According to r²SCAN, CdGa32Al3N36 (space group #156) has a mass per unit volume of 5.92 g/cm³, an energy above the convex hull of competing phases of 40 meV atom⁻¹, a crystal binding energy relative to isolated atoms of 4.50 eV per atom and a density of states at the Fermi level of 0.08 per eV per atom.

At the HSE level, Ba2Sr2Ga2TiTeO12 (space group #166) shows a calculated smallest direct gap of 2.65 eV.

According to r²SCAN, CsTa6C3Se6 (space group #162) has a calculated energy band gap of 0.00 eV.

At the r²SCAN level, the (0001) face of ZrZn3 (space group #194) shows a surface energy γ of 1.55 J/m².

At the r2SCAN+rVV10 level, Cs2SrF4 (space group #55) shows a mass per unit volume of 4.39 g/cm³, an energy above the convex hull of competing phases of 45 meV atom⁻¹ and a crystal binding energy relative to isolated atoms of 4.47 eV per atom.

According to r²SCAN, double perovskite Sr2MgMoO6 (space group #87) has a formation enthalpy of -2.91 eV per atom.

According to r²SCAN, TiFeOs2Al2 (space group #65) has a √⟨v_F²⟩ of 3.29 10⁵ m/s, a ħω_p,a of 1.86 eV, a plasma energy along the b direction of 3.60 eV and a plasma frequency for light polarized along c of 3.85 eV.

According to G0W0 with spin-orbit coupling, β-PbO (space group #57) has a calculated energy band gap of 3.08 eV. Experimentally, it has a band gap of 2.8 eV (massicot (β), approximate value).

At the r2SCAN+rVV10 level, BaBi2Te4 (space group #62) shows a formation enthalpy of -0.79 eV per atom.

According to HSE06 with spin-orbit coupling where it matters, at 300 K, MnFeSnSb2(PO4)6 (space group #146) (carriers: electrons) (remark: without spin-orbit coupling) has an electron density-of-states effective mass (HSE06) of 0.45 m₀.

At the HSEsol level, Mg2ZnO3 (space group #62) shows a formation enthalpy of -2.43 eV per atom.

According to r²SCAN, Ni2In-type Co2Ge has a net magnetization of 0.00 μ_B/atom.

At the r²SCAN level, a neutral V_O center in YBi(BO3)2 (space group #148) (O-rich limit) shows a ΔEf of 5.66 eV.

At the r²SCAN level, Mn5NiPd20I2 (space group #99) shows a formation enthalpy of -0.27 eV per atom.

According to r²SCAN, YPd3Pt2 (space group P6/mmm) has a net magnetization of 0.00 μ_B/atom.

At the r²SCAN level, NaCaSnSbO6 (space group #148) shows a bulk modulus of 101 GPa.

At the r²SCAN level, ZnBeS2 (space group #31) shows a lightest principal electron mass of 0.26 m₀, an electron effective mass in the heaviest direction of 0.90 m₀, a vertical energy gap from the conduction band edge to the next band up of 0.61 eV, a minimum energy separation to the next conduction band for states near the CBM of 0.61 eV, a magnitude of the exchange splitting of the conduction band edge of 0.00 eV and a lowest hole effective mass in any crystal direction of 0.30 m₀.

At the r²SCAN level, Ti7O13 (space group C2/m) shows a net magnetization of 0.00 μ_B/atom.

According to r2SCAN+rVV10, Li5Be2Mo8Si14N32 (space group #164) has a mass per unit volume of 4.67 g/cm³, an energy above the convex hull of competing phases of 30 meV atom⁻¹, a crystal binding energy relative to isolated atoms of 5.82 eV per atom and a density of states at the Fermi level of 0.08 per eV per atom.

According to r²SCAN, the (11-20) face of Hf5Sb4 (space group #193) has a WF of 3.70 eV.

At the r²SCAN level, wurtzite AlP (space group #186) shows a calculated smallest direct gap of 2.91 eV. Experimentally, AlP (F-43m) has a smallest direct gap of 3.62 eV (experimental value from Madelung's handbook).

At the r²SCAN level, V3W13SnSb (space group #107) shows a formation enthalpy of -0.02 eV per atom.

At the the RPA on the rivals' mixture (on r2SCAN's orbitals) level, Ni3CdB2 (space group #12) shows a RPA energy relative to competing phases of 35 meV atom⁻¹.

According to r2SCAN+rVV10, Ta8InTe (space group #63) has a formation enthalpy of 0.00 eV per atom.

According to r2SCAN+rVV10, Ga2AlN3 (space group #44) has a volume of 11.0 Å³ per atom.

At the r²SCAN level, the (010) surface of ZnMoO4 (space group P2/c) shows a surface energy γ of 0.40 J/m².

At the the study of doping limits (r2SCAN+rVV10, against HSE06's band edges) level, CdRh2S4 (space group #227) shows a p-type Fermi level limit above Ev of -0.09 eV and an n-type doping limit below the conduction band minimum of 0.00 eV.

At the r2SCAN, with faces that a learned potential relaxed and DFT didn't level, LaZr2Si (space group #86) shows a 5 nm particle formation energy from slabs optimized with a machine learning potential rather than DFT of -0.144 eV per atom.

At the GGA-PBEsol level, the (111) face of CoCu12 (space group #204) shows a surface energy γ of 1.73 J/m².

At the r²SCAN level, the (10-1) surface of TiSi39C40 (space group Pm) (remark: may be polar) shows a surface energy γ of 3.34 J/m².

At the r²SCAN level, BaInO3 (space group #221) shows a mass per unit volume of 6.55 g/cm³, an energy above the convex hull of competing phases of 129 meV atom⁻¹ and a density of states at the Fermi level of 0.60 per eV per atom.

According to r²SCAN, Rh2TiIn (space group #123) has a mass per unit volume of 9.82 g/cm³, an energy above the convex hull of competing phases of 109 meV atom⁻¹, a crystal binding energy relative to isolated atoms of 5.16 eV per atom and a density of states at the Fermi level of 0.72 per eV per atom.